Y$_2$InN$_3$ [No. 164], +2% uniaxial strain along [0001]; DFT (PBE); calculated band-gap energy 0.63 eV
Ga2InN2Sb [P3m1]; rev-vdW-DF2; formation energy per atom -0.05 eV/atom
ordered ZnS$_{0.75}$Se$_{0.25}$ [No. 156], +1% biaxial strain in the (0001) plane; HSE06@PBE; calculated band-gap energy 2.73 eV
TiTaW$_2$N$_4$ [No. 156]; DFT (r2SCAN); density of states within about 0.2 eV of the Fermi energy 0.473 states/eV per atom
M-YTaO4 [C2/c]; DFT (PBE); a-axis lattice constant 7.036 Å; lattice constant b 11.08 Å; cell parameter along the c axis 5.094 Å; density 7.367 g/cm3; mean nearest-neighbor separation 1.971 Å; β (conventional cell) 130.7 degrees [observed: b = 10.922 Å (powder X-ray diffraction, on the paper's own axes); YTaO4 (phase not stated): density = 7.5 g/cm³ (Nb-activated phosphor)]
CdAlInTe$_4$ [No. 82], at 3 GPa; DFT (PBEsol); average volume per atom 30.3 A^3/atom
Pb3Zr2HfO9 [Amm2]; PBE+U; calculated band-gap energy 2.62 eV
ZrSnSe$_4$ [No. 115], at 4 GPa; PBE+SOC; density of states within about 0.2 eV of the Fermi energy 0.188 states/eV per atom
CsNbS$_3$ [No. 221]; DFT (PBEsol); average volume per atom 23.1 A^3/atom
Sb$_2$S$_3$ [No. 12], -4.5% uniaxial strain along [100]; PBE+D3(BJ); a-axis lattice constant 13.39 Å; lattice constant b 3.822 Å; cell parameter along the c axis 9.379 Å; density 4.757 g/cm3; mean nearest-neighbor separation 2.506 Å; smallest first-neighbour distance of sulfur 2.476 Å [observed: unstrained Sb2S3 (stibnite, Pnma): density = 4.6276 g/cm³ (X-ray)]
L12 AuCu$_3$; DFT (r2SCAN); formation energy per atom -0.05 eV/atom [observed: formation enthalpy = -26.8 kJ/mol, or -0.0694 eV/atom (L12)]
Bi$_2$InSbTe$_6$, nanosheet, +1.5% biaxial strain in its plane; HSE03 (remark: doubtful); electron affinity χ 4.86 eV
ScZn$_4$ [No. 139]; DFT (LDA); electronic density of states at the Fermi level N(E$_F$) 0.257 states/eV per atom
In$_6$Se$_5$S, nanosheet, +1% uniaxial strain along a shortest lattice vector; DFT (PBEsol) (remark: doubtful); hole effective mass (harmonic mean over directions) 3.705 m_0
ordered NbS$_{0.5}$Se$_{1.5}$ [No. 187], +1.5% biaxial strain in the (0001) plane, other dimensions held; PBE+D3(BJ); E$_{strained}$ − E$_{unstrained}$ 5.916 meV per atom; mean in-plane stress σ$_∥$ (positive = tensile) 2.916 GPa
ordered Ga$_{0.5}$Al$_{0.5}$As [No. 156], at 20 GPa; DFT (LDA); average volume per atom 18.6 A^3/atom
ordered CaTe$_{0.5}$Se$_{0.5}$ [No. 99], P4mm order with 50% unlike pairs; PBE+D3(BJ); ΔE relative to the P4/nmm configuration 5.206 meV per atom
SnHfSiO$_6$ [No. 3]; MACE-MPA-0 (machine-learned potential); average volume per atom 20.2 A^3/atom
LiCuBr$_2$ [No. 115], -0.75% biaxial strain in the (001) plane; PBE+D3(BJ); lowest q = 0 optical phonon frequency ν$_{opt}$ (minus sign if imaginary) 78.36 cm-1; mean clamped-ion dielectric constant 4.060; zero-frequency electronic refractive index (directional average) 2.015
Ba$_2$ZrTiO$_6$ [No. 123]; DFT (PBE) (remark: doubtful: it includes the strain energy of another functional's geometry); formation energy per atom -3.17 eV/atom
fluorite CaF$_2$, +2.25% shear strain between [001] and [110]; revPBE; lowest q = 0 optical phonon frequency ν$_{opt}$ (minus sign if imaginary) 194.2 cm-1; mean clamped-ion dielectric constant 2.221; zero-frequency electronic refractive index (directional average) 1.490 [observed: unstrained CaF2 (Fm-3m): electronic permittivity = 2.04; unstrained CaF2 (fluorspar, Fm-3m): refractive index = 1.434 (at 589 nm)]
Cr3Si-type Nb$_3$Sb, -1.2% biaxial strain in the (001) plane; CHGNet 0.3.0 (machine-learned potential) (remark: without LO-TO splitting); top zone-centre optical mode 167 cm-1 [observed: unstrained Nb3Sb (Pm-3n): highest zone-centre phonon = 264.6 cm⁻¹ (single crystal, 33 K, Raman scattering)]
Sr$_2$AlTaO$_6$ [No. 123], +0.75% biaxial strain in the (110) plane; DFT (PBEsol); average volume per atom 12.1 A^3/atom
Si$_2$GeO$_6$ [No. 21]; DFT (PBEsol); average volume per atom 14.6 A^3/atom